- ScGe2SbTe5 (space group P3m1): rev-vdW-DF2 volume 29.2 Å^3/atom
- MnZn3 (space group R-3m): PBE (remark: not the ground state) volume 14.2 Å^3/atom; vs experiment: MnZn3 (Pm-3m): volume 14.38 Å³/atom (diffraction)
- CdZnTe2 (space group P3m1): HSE06@PBE calculated direct band gap 1.350 eV
- diamond cubic Sn: PBE volume 36.8 Å^3/atom; vs experiment: volume 34.19 Å³/atom (diffraction)
- YInAlN3 (space group P21): SevenNet-l3i5 (machine-learned potential) Voigt–Reuss–Hill shear modulus 51.43 GPa, polycrystalline Young's modulus (Hill) 137.3 GPa
- Sn2SeTe (space group P4/mmm), at 1.5 GPa: PET-OMat-S (machine-learned potential) bulk modulus B0 51 GPa
- KSn2Cl5 (space group I4/mcm), at 1 GPa: LDA volume 23.5 Å^3/atom
- Cu6GaPb (space group Pmm2): PET-OMAD-S (machine-learned potential) volume 13.4 Å^3/atom
- CuInIr4O8 (space group F-43m): PBEsol calculated band gap 0.00 eV
- TeMoN2Br2 (space group P-6m2): PBE crystal density 6.072 g/cc, average nearest-neighbor distance 2.369 Å, unit cell dimension a 3.438 Å, cell parameter along the c axis 10.99 Å, mean distance between the tellurium site and the 6 closest atoms 3.078 Å
- BeAg4O6 (space group R-3m): optB88-vdW volume 14.6 Å^3/atom
- K2Na2PBr (space group P4mm): PBE lowest Γ-point phonon frequency excluding acoustic modes (imaginary reported as negative) 45.52 cm^-1
- Sr3Ru2O5Br2 (space group I4/mmm), -1.5% biaxial strain in the (001) plane: r2SCAN electronic DOS in a window of about ±0.4 eV centered on the Fermi energy 0.603 states/eV per atom
- Ru2GeSi (space group P21): PBEsol crystal density 9.317 g/cc, average nearest-neighbor distance 2.410 Å, unit cell dimension a 4.754 Å, unit cell dimension b 4.762 Å, cell parameter along the c axis 4.769 Å, lattice parameter β (conventional cell) 90.95 °
- W3Ru3AlSi2 (space group P-62m): PBE volume 14.6 Å^3/atom
- Hg2ZnTe3 (space group Imm2), +1.5% biaxial strain in the (010) plane, other dimensions held: Stillinger-Weber (force field) (remark: without LO-TO splitting) highest phonon wavenumber at q = 0 (without LO–TO splitting) 251 cm^-1
- Na3BiO4 (space group Cmmm), -0.8% biaxial strain in the (001) plane: PBEsol longest Na–X distance (X = first-shell neighbor) 2.634 Å, εzz (z normal to the (001) plane) 0.301 %
- Li2HfWO6 (space group R3), -1.5% uniaxial strain along [0001]: PW91 hole effective mass (harmonic mean over directions) 2.518 m_e
- MgBi (space group P-6m2), -1% biaxial strain in the (0001) plane: LDA electronic DOS in a window of about ±0.2 eV centered on the Fermi energy 0.506 states/eV per atom, average electron speed at the Fermi level 10.53 10⁵ m/s, E_strained − E_unstrained 0.716 meV atom⁻¹, avg. in-plane stress (+ = tension) -0.456 GPa
- InGa3Se4 (space group P3m1): r2SCAN+D3(BJ) volume 25.7 Å^3/atom
- Ge2SiC (space group P3m1), at 16 GPa: LDA (remark: doubtful) electronic DOS in a window of about ±0.2 eV centered on the Fermi energy 0.253 states/eV per atom
- HfWO5 (space group Pmn21): HSE06 calculated direct band gap 2.208 eV
- B4N3P (space group Amm2): PET-OMat-S (machine-learned potential) bulk modulus B0 266 GPa
- In2PAs (space group P-4m2), at 2 GPa: PBE volume 27.3 Å^3/atom
- FeVO3 (space group R3c), -3% biaxial strain in the (0001) plane: r2SCAN electronic DOS in a window of about ±0.2 eV centered on the Fermi energy 0.807 states/eV per atom, spin polarization near the Fermi level 24.45 %, largest on-site spin moment 3.832 Bohr magnetons, avg. in-plane stress (+ = tension) -11.17 GPa
- Al4PAs3 (space group Pmm2), on the lattice of Ga4PAs3: LDA (remark: doubtful) hole effective mass (harmonic mean over directions) 0.293 m_e
- LiBiO2 (space group R-3m): LDA (remark: doubtful) average electron effective mass 0.40 m_e
- Ag4In2SnSb (space group Pmm2), at 6 GPa: LAK volume 21.8 Å^3/atom
- InB6N7 (space group Fmm2): PET-OMat-S+D3(BJ) (machine-learned potential) lowest Γ-point phonon frequency excluding acoustic modes (imaginary reported as negative) -128.1 cm^-1
- K2Sb4S7 (space group C2/c): PBEsol E_f -0.57 eV per atom
- GeSb2S4 (space group R3m): r2SCAN (remark: doubtful: the gap is so narrow that the bands may be inverted) hole effective mass (harmonic mean over directions) 1.563 m_e
- delafossite CuAlO2 (space group R-3m), +0.8% biaxial strain in the (0001) plane: WC calculated direct band gap 2.674 eV